crystal	symmetry	case	experimental value	theory	calculated band gap E_g [eV]
(110) tetragonal Pd8Te surface	I4/mmm	11.7 Å film	-	rVV10	0.00
(010) monoclinic ordered Mg0.5Cd0.5Se surface	Cm	10.6 Å film	-	HSE	2.84
ceria (CeO2)	Fm-3m	(111) surface, 15.6 Å film	bulk CeO2 (fluorite, Fm-3m): band gap = 3.2 eV (single crystal, UV-visible absorption)	GGA-PBEsol	1.95
rhombohedral Ag3SbSe3Te	R3m	-	-	HSE	1.59
(001) tetragonal Rb2PdH2 surface	I4/mmm	19.0 Å film	-	GGA-PBEsol	1.08
SrRhGe3	I4mm	(100) surface, 8.8 Å film	-	MGGAC	0.00
tetragonal Ti5Pd3	P4/mmm	-	-	GGA-PBEsol	0.00
SrIrNiZn	R3m	(11-20) surface, 6.3 Å film	-	HSE	0.00